First-principles data

## Se (selenium) (C2221), ε_[100] = +1%, uniaxial
PET-OMat-S+D3(BJ) (machine-learned potential) results
remark: doubtful: it relaxed to a cell whose proportions differ from the given one's by over 8%
cell volume per atom: 28 A^3/atom
experimental value: unstrained Se (P21/c): volume 29.81 Å³/atom (299 K, diffraction)